r2SCAN gives Y6C3Se2S (space group C2/m) (at 3 GPa) a lattice constant a of 6.446 Å, a length of lattice vector b of 11.16 Å, a lattice parameter c of 6.785 Å, a density of 5.446 g/cc, a ⟨d_NN⟩ of 2.598 Å and a minimum first-shell coordination distance d_min of S of 2.833 Å.
WC gives Au2Sr2AsPO8 (space group Amm2) a CBM effective mass of 0.42 m0.
MACE-MPA-0 (machine-learned potential) predicts that RbScMnCl6 (space group P312) has a G_H of 2.52 GPa, an isotropic Young's modulus in the Voigt–Reuss–Hill (VRH) scheme of 7.22 GPa, a C11 of 52.36 GPa, a C12 of 43.66 GPa, a C13 of 11.01 GPa and a C33 of 8.08 GPa.
PBEsol+SOC predicts that SnCuPtMg (space group F-43m) (remark: without LO-TO splitting) has a highest phonon wavenumber at q = 0 (without LO–TO splitting) of 254 cm-1.
PET-MAD-S 1.6 (machine-learned potential) gives HfLa2O5 (space group Cmcm) a cell volume per atom of 17.5 Å³ per atom.
LDA predicts that CoSe2 (cobalt diselenide) (space group Pnnm) (lattice fixed to that of CoTe2) has a calculated E_gap of 0.00 eV. Experimentally, unstrained CoSe2 (pyrite, Pa-3) has a band gap of 0 eV (a metal, no gap).
LDA gives Li9BiSb2 (space group Immm) a polycrystalline longitudinal elastic wave velocity v_l of 4.158 km s⁻¹, a polycrystalline transverse sound velocity of 2.578 km s⁻¹ and a Debye temperature from elastic constants of 330.5 K.
MACE-MPA-0 (machine-learned potential) gives Pb2Y (space group P21/m) a cell volume per atom of 29.1 Å³ per atom. Measurements on Pb2Y (Cmcm) find a volume of 27.77 Å³/atom (diffraction).